## Fe2GeO5 [Cmcm], (010) surface, 9.8 Å film
r²SCAN+rVV10 results
net magnetic moment: 1.24 μB/atom

## HfNi4P2 [P4_2/mnm]
r²SCAN+rVV10 results
density of states within about 0.4 eV of the Fermi level: 0.640 states/eV per atom

## (010) Zn5SeTe4 surface [Cm], 8.5 Å film
r2SCAN results
mean distance to the nearest neighbour: 2.527 Å
distance between the film's outermost nuclei: 6.934 Å
shortest distance between two atoms: 2.396 Å

## (110) Cs4TlCl5 surface [I4], 7.6 Å film
LDA results
electron affinity: 1.46 eV

## (110) half-Heusler TiNiGe surface, 7.9 Å film
PBEsol results
ionization energy: 4.16 eV

## SnSi6C2Ge5 [R3m]
r²SCAN+SOC results
density of states within about 0.4 eV of the Fermi level: 0.054 states/eV per atom

## Zr2TaC2N [P3m1], Si substituting for C (next to 3 Ta and 3 Zr), 1 in 8
r2SCAN results
lattice constant a: 3.307 Å
lattice constant c: 8.041 Å
mean distance from the doped site to its 6 nearest neighbours: 2.486 Å
change in volume per atom: 4.747 %

## (100) Cd5Se4Te surface [I-4], 4.9 Å film
HSE03 results
theoretical band gap: 2.08 eV
measured: CdSe0.8Te0.2 (alloy, P63mc): band gap 1.56 eV (film, optical absorption)